First-principles data

Mo1 Nb1 O8 V2 (Cmmm), +2% biaxial strain parallel to (100); GGA-PBE; atomic volume: 11.2 Å^3/atom
HfWO5 (Pmm2); PET-OMat-S (machine-learned potential); atomic volume: 13.5 Å^3/atom
Al1 Mo6 Pt1 (Pm3̄); revPBE; E_form: -0.18 eV per atom
Bi1 Li1 Se1 Te1 (Pmn2₁); PBE0@PBE; theoretical minimum direct energy gap: 2.114 eV
ordered In₀.₅Ga₁.₅O₃ (Cm), +3.6% biaxial strain parallel to (100); GGA-PBE; lattice constant a: 11.79 Å; b lattice parameter: 3.278 Å; c lattice constant: 6.368 Å; theoretical density: 5.903 g/cm^3; average nearest-neighbor distance: 1.931 Å; minimum first-shell coordination distance d_min of O: 1.838 Å
Cu1 O4 S1 (F4̄3m); PBE+D3(BJ); theoretical energy band gap: 0.00 eV
Ge3 N4 (I4̄3d); GGA-PBEsol; lattice constant a: 6.812 Å; theoretical density: 5.755 g/cm^3; average nearest-neighbor distance: 1.849 Å [observed: Ge3 N4 (phase not stated): density 5.2 g/cm³]
In1 O3 Sc1 (P3m1), +2.4% biaxial strain parallel to (112̄0); HSE06 hybrid DFT; theoretical energy band gap: 3.44 eV
Ga2 Sc1 Zr1 (Pmmm), -2% biaxial strain parallel to (001); MACE-MPA-0 (machine-learned potential); atomic volume: 18.5 Å^3/atom
Nb2 S1 Se7 W2 (P3m1); PBE+D3(BJ); lattice constant a: 3.329 Å; c lattice constant: 25.21 Å; theoretical density: 7.811 g/cm^3; average nearest-neighbor distance: 2.543 Å; minimum first-shell coordination distance d_min of Se: 2.542 Å; largest Se–ligand distance in the first coordination shell: 2.579 Å
PbSiP2 (P3m1), at 4 GPa; optB88-vdW; atomic volume: 24.3 Å^3/atom
fcc Cu; WC; atomic volume: 11.5 Å^3/atom [observed: volume 11.81 Å³/atom (diffraction)]